Mg2CdZnO4 [P4/mmm], -3% biaxial strain in the (001) plane
functional: LDA
remark: doubtful: the gap is so narrow that the bands may be crossed or inverted
theoretical energy gap: 0.12 eV

SrBaRu2O6 [Fm-3m], at 8 GPa
functional: r2SCAN
theoretical energy gap: 0.00 eV

Pb4SiC3 [P3m1], at p = 2 GPa
functional: LDA
theoretical energy gap: 0.00 eV

Sc5In2N7 [C2/m], -1.6% biaxial strain in the (010) plane
functional: PBEsol
theoretical energy gap: 0.79 eV

NbMoN2 [P-6m2], at p = 15 GPa
functional: WC
theoretical energy gap: 0.00 eV

Pb2Cd2SnTe5 [R3m], (0001) plane strained biaxially by -1.5%
functional: WC
theoretical energy gap: 0.00 eV

α-beryllium oxide, uniaxial strain ε = +1.5% along [0001]
functional: GW (G0W0@PBE)
theoretical energy gap: 10.18 eV
measured: unstrained BeO (wurtzite, P63mc): band gap 10.6 eV

YLuSi2O7 [C2]
functional: MS2
theoretical energy gap: 5.08 eV